Computed values

formula & symmetry & method & result & experiment \\
\hline
tetragonal Ba3Fe3O7 & P4/mmm & r2SCAN+U & formation energy -2.29 eV/atom & - \\
monoclinic KTaB2O6 & Cc & HSE06 & computed least direct gap 5.31 eV; density 4.08 g/cm³; energy above competing phases -6 meV/atom & - \\
orthorhombic LiSr2AlSn2 & Pmc21 & PBE & formation energy -0.54 eV/atom & - \\
tetragonal YB4 (yttrium tetraboride) & P4/mbm & PBE & bulk modulus 178 GPa & bulk modulus = 185 GPa (powder, high-pressure X-ray diffraction) \\
orthorhombic Li5CuS3 & Cccm & r2SCAN & formation energy -1.28 eV/atom & - \\
PdF2-type cobalt difluoride & - & r2SCAN+U & largest atomic moment 2.66 μB; magnetisation 0.00 T; lead of parallel spins over the best other order -15 meV per magnetic atom & CoF2 (rutile, P42/mnm): ordered moment = 2.57 μB (powder, for Co, neutron diffraction) \\
rhombohedral EuOCl (europium oxide chloride) & R-3m & r2SCAN+rVV10 & density 5.59 g/cm³; energy above competing phases 51 meV/atom; cohesive energy 5.13 eV/atom & EuOCl (P4/nmm): density = 6.42 g/cm³ \\
Cs2GeP2 & Ibam & DD-RSH-CAM with spin-orbit coupling & computed excess of the least direct gap over the band gap by DD-RSH-CAM 0.48 eV & - \\
rhombohedral BiIrSe & R3 & r2SCAN+rVV10 & net magnetic moment 0.00 μB/atom & - \\
BaZnAl & Pmma & r2SCAN+rVV10 & net magnetic moment 0.00 μB/atom & - \\
monoclinic Ca2MnOsO6 & P21/m & r2SCAN & density 6.19 g/cm³; cohesive energy 5.58 eV/atom; states at Fermi level 0.023 per eV per atom & - \\
K2LaBiTe4 & P2/m & HSE06+D3 & computed band gap 2.17 eV & - \\